{"formula": "Hg4ZnSeTe4", "sg": "I-4m2, tetragonal", "case": "(001) in-plane biaxial strain of +2%", "xc": "GGA-PBEsol", "theoretical bandgap [eV]": 0.00}
{"formula": "bismuth selenide bromide (BiSeBr)", "sg": "P63mc, hexagonal", "experiment": "BiSeBr (Pnma): smallest direct gap = 1.54 eV (film, room-temperature photoluminescence peak)", "xc": "QSGW", "theoretical direct band gap [eV]": 2.487}
{"formula": "barium iron tantalate (Ba2FeTaO6)", "sg": "P4/mmm, tetragonal", "xc": "GAM", "remark": "not the ground state", "volume [A^3/atom]": 14.1}
{"formula": "LiAgSr2Te2F2", "sg": "P-4m2", "xc": "GGA-PBEsol", "mass per unit volume [g cm⁻³]": 5.585, "average nearest-neighbour interatomic distance [Å]": 2.652, "a-axis lattice constant [Å]": 4.296, "c-axis lattice parameter [Å]": 9.394, "average of the 4 shortest interatomic distances from the Sr site [Å]": 2.508}
{"formula": "uranium digermanide (UGe2)", "sg": "Cmmm, orthorhombic", "case": "(100) in-plane biaxial strain of +1.5%", "experiment": "unstrained UGe2 (orthorhombic, Cmmm): ordered moment = 1.5 μB (single crystal, for U)", "xc": "LDA", "DOS within ~0.2 eV of EF [states/eV per atom]": 1.833, "spin polarisation near the Fermi level [%]": 56.23, "largest local spin magnetic moment μ_spin [Bohr magnetons]": 1.247, "strain energy Es [meV atom⁻¹]": 4.606, "average in-plane stress (σxx + σyy)/2 (tensile > 0) [GPa]": 2.275}
{"formula": "V2MoO8", "sg": "C2, monoclinic", "experiment": "V2MoO8 (Cmm2): volume = 13.18 Å³/atom (diffraction)", "xc": "GGA-PBEsol", "volume [A^3/atom]": 12.7}
{"formula": "CFN", "sg": "I4mm", "case": "at 4 GPa", "xc": "HISS", "theoretical direct band gap [eV]": 9.130}
{"formula": "scheelite lutetium vanadate", "case": "(001) in-plane biaxial strain of -0.8%", "experiment": "unstrained LuVO4 (I41/amd): volume = 12.80 Å³/atom (298 K, diffraction)", "xc": "r²SCAN", "volume [A^3/atom]": 11.3}
{"formula": "strontium monoaluminate (SrAl2O4)", "sg": "P21, monoclinic", "xc": "GGA-PBEsol", "me* [m_0]": 0.41}
{"formula": "Cl", "sg": "Cmce", "xc": "HSE06+D3", "distance from Cl to its farthest first-shell neighbor [Å]": 1.971}
{"formula": "LaPdPtGe2", "sg": "F222, orthorhombic", "case": "F222 ordering", "xc": "HSE", "DOS within ~0.4 eV of EF [states/eV per atom]": 0.456}
{"formula": "NaMg5", "sg": "P6/mmm, hexagonal", "xc": "GGA-PBEsol", "lowest optical-branch frequency at the BZ center (negative for an imaginary mode) [1/cm]": -69.57}
{"formula": "CsVI6", "sg": "F-43m, cubic", "xc": "optPBE-vdW", "ΔHf [eV atom⁻¹]": -0.93}
{"formula": "TaPt2S2Se4", "sg": "P3m1, trigonal", "xc": "HSE06+D3(BJ)", "remark": "doubtful: it includes the strain energy of another functional's geometry", "ΔHf [eV atom⁻¹]": -0.61}
{"formula": "Zr2Se3Te", "sg": "C2/m, monoclinic", "case": "ε_[010] = +1%, uniaxial", "xc": "HSE06+D3", "a-axis lattice constant [Å]": 14.58, "lattice constant b [Å]": 3.873, "c-axis lattice parameter [Å]": 13.20, "mass per unit volume [g cm⁻³]": 5.473, "average nearest-neighbour interatomic distance [Å]": 2.703, "minimum first-shell distance around Te [Å]": 2.892}
{"formula": "TiReCo4", "sg": "F-43m, cubic", "xc": "GGA-PBEsol", "net magnetization [Bohr magnetons per atom]": 0.33}
{"formula": "Cd2Zn3Ga3", "sg": "R32, rhombohedral", "case": "+3% equibiaxial strain in (0001), other strain components zero", "xc": "r2SCAN+D3(BJ)", "remark": "doubtful", "DOS within ~0.2 eV of EF [states/eV per atom]": 0.333}
{"formula": "ZrPd2Sb", "sg": "P63/mmc, hexagonal", "xc": "HSE12", "volume [A^3/atom]": 18.4}
{"formula": "Ag2SiSeTe2", "sg": "Cmc21, orthorhombic", "xc": "TPSS", "remark": "doubtful: it includes the strain energy of another functional's geometry", "ΔHf [eV atom⁻¹]": -0.05}
{"formula": "ZrTiFe2Ir2In2", "sg": "P-4m2", "case": "on the lattice of ZrTiFe2Ir2Al2", "xc": "r²SCAN", "DOS within ~0.2 eV of EF [states/eV per atom]": 0.163}
{"formula": "CdSe", "sg": "P63/mmc", "case": "started as NiAs type", "experiment": "CdSe (α, P63mc): formation enthalpy = -143.1 kJ/mol (298 K)", "xc": "rev-vdW-DF2", "ΔHf [eV atom⁻¹]": -0.45}
{"formula": "ScU3Cu8Si8", "sg": "I4mm, tetragonal", "case": "(001) in-plane biaxial strain of +3%", "xc": "MACE-MPA-0 (machine-learned potential)", "volume [A^3/atom]": 15.9}
{"formula": "C12H4F4Cl2O2", "sg": "P-1", "case": "at 3 GPa", "xc": "r2SCAN+D3(BJ)", "volume [A^3/atom]": 10.6}
{"formula": "silicon dioxide (SiO2)", "sg": "P6322, hexagonal", "experiment": "SiO2 (amorphous, fused silica): band gap = 9.0 eV (298 K)", "xc": "PBEsol0", "theoretical bandgap [eV]": 8.10}